DFT results

FeCoPd6 intermetallic (P4/mmm) ((001) in-plane biaxial strain of -2.25%) was studied in HSE06, where its net spin moment equals 0.98 Bohr magnetons per atom.
Ba6SnO8 (Fm-3m) (+1.5% biaxial strain in the (001) plane) was studied in SCAN0, where its theoretical minimum direct band gap equals 3.601 eV.
Within HSE06, Pu2O2S (P-3m1) (+1.6% uniaxial deformation along [0001]) is found to have a net spin moment of 2.00 Bohr magnetons per atom.
Within HSE06, TaAl2 intermetallic (Pnma) is found to have a theoretical bandgap of 0.00 eV.
BiMg2KCsSb (Aem2) was studied in PET-MAD-S 1.6 (machine-learned potential), where its V/N equals 35.5 Å³ per atom.
tetragonal CsO2 was studied in optB88-vdW (remark: doubtful: the average over energy may be far from the value at the Fermi level itself, and can even change the other way), where its N(E) within ~0.2 eV of EF equals 2.293 states/eV per atom.
silver sodium chloride (AgNa4Cl5) (Immm) was studied in r2SCANh, where its theoretical bandgap equals 4.08 eV.
Within SCAN, Sn3S (Pmm2) (+3% biaxial strain in the (001) plane) (remark: doubtful: the k-mesh, or the interpolation on it, may be too coarse) is found to have a N(E) within ~0.2 eV of EF of 0.380 states/eV per atom and a ⟨vF⟩ of 7.956 10⁵ m/s.
Within PBEsol, L12 FeNi3 (Pm-3m) ((111) in-plane biaxial strain of +4.5%) is found to have a net spin moment of 1.20 Bohr magnetons per atom. Experiment gives unstrained FeNi3 (Pm-3m) a saturation moment per atom of 1.183 μB (magnetic induction).
GaTi4SiC2 (P-6m2) was studied in MS-PBEl, where its N(E) within ~0.2 eV of EF equals 0.345 states/eV per atom.
LaFe4Al8 intermetallic (I4/mmm) was studied in PBEsol+SOC, where its N(E) within ~0.4 eV of EF equals 0.630 states/eV per atom, its highest spin magnetic moment among all atomic sites equals 1.490 Bohr magnetons and its maximum absolute local orbital moment equals 0.051 Bohr magnetons.
MnPt4Cd3 intermetallic (Pmmm) was studied in MACE-MPA-0 (machine-learned potential), where its VRH shear modulus G equals 52.93 GPa, its VRH-averaged elastic modulus E equals 141.7 GPa, its ν_VRH equals 0.338, its longitudinal wave speed cL in a polycrystal equals 3.877 km s⁻¹, its transverse sound velocity vt of the polycrystalline aggregate equals 1.917 km s⁻¹ and its ΘD (elastic) equals 249.7 K.
Within r2SCAN, NiSn2 intermetallic (I4/mcm) is found to have a N(E) within ~0.2 eV of EF of 0.426 states/eV per atom.
Y2Co3RuGe4 (P-4m2) was studied in r2SCAN, where its C33 equals 218.2 GPa, its C44 equals 74.64 GPa, its highest spin magnetic moment among all atomic sites equals 0.712 Bohr magnetons, its ν_VRH equals 0.274, its longitudinal wave speed cL in a polycrystal equals 5.501 km s⁻¹ and its transverse sound velocity vt of the polycrystalline aggregate equals 3.070 km s⁻¹.
Cu2MgSiS2Se2 (C2) was studied in MS0, where its effective mass of electrons equals 0.21 m_0.
Within r2SCAN, nickel manganese sulfide (NiMn2S4) (C2/m) (remark: not the ground state; doubtful) is found to have a net spin moment of 0.55 Bohr magnetons per atom.